First-principles data

ordered chalcopyrite ZnSnP2, ε_[001] = -0.8%, uniaxial by DFT-r2SCAN -> energy relative to the unstrained cell 0.350 meV/atom, uniaxial stress, positive in tension -0.620 GPa
Ti2SnAsTe2 [#115] by PBEsol+DMFT -> largest lasting moment of a d shell in the paramagnet 0.205 μB, largest instantaneous moment of a d shell 1.635 μB, mass enhancement of the quasiparticles 1.221
Zr2PdN [#194] by DFT-PBEsol -> lowest optical phonon at the zone centre (negative if imaginary) 49.20 cm⁻¹, resistivity from phonons at 300 K (in the basal plane) 59.63 μΩ cm, resistivity from phonons at 300 K (along c) 96.03 μΩ cm, electron-phonon coupling constant λ 0.849, electrons' mean free path at 300 K 1.977 nm
LiIrS2 [#166] by DFT-r2SCAN -> volume 16 Å³/atom
Heusler NbCo2Al by DFT-HSE06 -> energy of formation -0.5 eV/atom
Al3Ga2N4As [#160] by HSE12s -> calculated band gap 0.0 eV
Z-phase TaCrN [#129], biaxially strained by -0.75% in the (001) plane by DFT-r2SCAN (remark: without LO-TO splitting) -> top optical phonon 611 cm-1
CaSb2SnO6 [#146] by HLE16 -> mean electronic relative permittivity 3.677, long-wavelength refractive index (mean over directions) 1.918, birefringence (extraordinary less ordinary index) -0.079
LiNbO3-type ZnGeO3 [#161], ε_[11-20] = +1%, uniaxial by DFT (LDA) -> energy relative to the unstrained cell 0.947 meV/atom, uniaxial stress, positive in tension 3.264 GPa
Ru2RhCo [#10], constrained to the Ru2RhPt lattice by optB86b-vdW -> calculated band gap 0.0 eV
TaVN2 [#150] by DFT-HSE06 -> energy of formation -1.2 eV/atom
Li4IClBr2 [I-4] by DFT-r2SCAN (remark: without LO-TO splitting) -> top optical phonon 367 cm-1
TaWTiRu [#216] by DFT (LDA) -> energy of formation -0.1 eV/atom
CsNaSeF6 [#149], biaxially strained by -1% in the (0001) plane by DFT-PBEsol -> static permittivity 8
Ba3Sc2Cu2O5S2 [#139] by DFT-PBEsol (remark: without LO-TO splitting) -> top optical phonon 709 cm-1
RbScTe2 [R-3m], -0.5% uniaxial strain along [1-100] by DD-RSH-CAM+SOC -> calculated smallest direct gap 2.313 eV
RbNaMgCl4 [#107] by DFT-HSE06 (remark: doubtful: it includes the strain energy of another functional's geometry) -> energy of formation -2.0 eV/atom
Rb2LiAlCl6 [Fm-3m] by DFT-r2SCAN -> volume 24 Å³/atom
Cd3Zn3S2Se4 [#156], ε_[1-100] = +1.6%, uniaxial by DFT-HSE06 -> volume 25 Å³/atom
2H-MoTe2, ε_[0001] = -0.5%, uniaxial by r2SCAN+rVV10 -> volume 26 Å³/atom; vs measured: unstrained MoTe2 (P63/mmc): volume = 24.96 Å³/atom (diffraction)
La6SnSiC2 [#225] by DFT-PBEsol -> energy of formation -0.4 eV/atom
Y3Zr3Sb2As4 [#2] by DFT-PBEsol -> longitudinal speed of sound in a polycrystal 5.004 km/s, transverse speed of sound in a polycrystal 2.806 km/s, elastic Debye temperature 327.1 K
NaLi2O9 [#44] by DFT-r2SCAN -> volume 10 Å³/atom
Cd3Zn2SeTe4 [#119] by SG4 -> bulk modulus 46 GPa